Q: What does DFT-PBE give for cubic cesium lead fluoride?
A: The calculated band gap is 2.72 eV.

Q: What does GW (G0W0 from PBE) give for rock-salt MgSe (Fm-3m)?
A: The calculated band gap is 2.84 eV.
In experiments on MgSe (zincblende, F-43m), the band gap is 4.0 eV.

Task: estimate the DFT-PBE result for MgCdTe₂ (No. 122).
Answer: calculated band gap 1.57 eV

Task: estimate the DFT-r2SCAN result for rutile (titanium dioxide).
Answer: calculated band gap 2.37 eV
In experiments on it, the band gap is 3.0 eV (rutile).

Task: estimate the DFT-HSE06 result for cubic barium fluoride.
Answer: calculated band gap 8.53 eV
As measured, it has a band gap of 10.59 eV.

Q: What does HSE06@PBE give for GaAlN₂ (No. 29) (2 + 2 superlattice)?
A: The calculated band gap is 4.11 eV.

Task: estimate the DFT (LDA) result for HgCd₃Se₂Te₂ (No. 156).
Answer: calculated band gap 0.00 eV

Task: estimate the GFN1-xTB (tight binding) result for WS₂ (tungsten disulfide) (No. 194).
Answer: calculated band gap 1.85 eV
Experiment gives it a band gap of 1.4 eV (bulk, indirect).

Task: estimate the DFT-r2SCAN result for a sheet of ZrAsBr (two layers, parallel, As over Br).
Answer: calculated band gap 1.28 eV

Task: estimate the GW (G0W0 from PBE) result for SnGeSTe (No. 99) (remark: doubtful: the gap is so narrow that the bands may be crossed or inverted).
Answer: calculated band gap 0.14 eV

Q: What does DFT-PBEsol give for InGaAs2 (P-4m2)?
A: The calculated band gap is 0.00 eV.
Measurements on Ga0.5In0.5As (alloy) find a band gap of 0.8 eV (polycrystal, 100 K, direct, n = 5e16 to 2.5e18 cm-3, photoconductivity).

Q: What does rev-vdW-DF2 give for a 2D form of MoTe₂ (molybdenum ditelluride) (two layers, parallel, Te over a hollow)?
A: The calculated band gap is 0.96 eV.

Q: What does rev-vdW-DF2 give for PbAuO₂ (No. 194)?
A: The calculated band gap is 0.00 eV.

Task: estimate the DFT-PBE result for Al2SbAs (Pca21) (2 + 2 superlattice).
Answer: calculated band gap 1.22 eV

Q: What does HSE06@PBE give for a sheet of Ga2TeSe (two layers, parallel, Te over a hollow)?
A: The calculated band gap is 1.65 eV.

Task: estimate the DFT-PBE result for Ni₃Co₃N₂ (No. 150) (1 + 1 superlattice).
Answer: calculated band gap 0.00 eV

Task: estimate the DFT-HSE06 result for GaAlO₃ (No. 8) (2 + 2 superlattice).
Answer: calculated band gap 4.88 eV
As measured, GaAlO3 (alloy, R-3c) has a band gap of 6.45 eV (film, XPS energy-loss onset).

Q: What does DFT-r2SCAN give for zinc-blende GaAs (F-43m)?
A: The calculated band gap is 0.96 eV.
Measurements on it find a band gap of 1.43 eV (bulk).

Task: estimate the LDA+U result for Co2Zn2O2TeSe (P3m1) (1 + 1 superlattice).
Answer: calculated band gap 0.00 eV

Q: What does HSEsol give for a 2D form of MoSTe (two layers, turned 180°, S over Te)?
A: The calculated band gap is 0.37 eV.

Task: estimate the DFT-PBE result for SnSi₂ (No. 141) (remark: doubtful: so small a gap may close between the k-points).
Answer: calculated band gap 0.04 eV

Q: What does DFT (LDA) give for a sheet of WSTe (two layers, turned 180°, S over Te)?
A: The calculated band gap is 0.15 eV.

Task: estimate the LDA+SOC result for Ga₂Al₂PAs₂Sb (No. 38) (1 + 1 superlattice) (remark: doubtful: the gap is so narrow that the bands may be crossed or inverted).
Answer: calculated band gap 0.05 eV

Q: What does HSE06@PBE give for rocksalt strontium selenide (No. 225)?
A: The calculated band gap is 3.19 eV.
As measured, it has an optical gap of 3.73 eV (NaCl type, 300 K, absorption edge).

Task: estimate the HSEsol result for a 2D form of BiSbSe₂Te.
Answer: calculated band gap 1.30 eV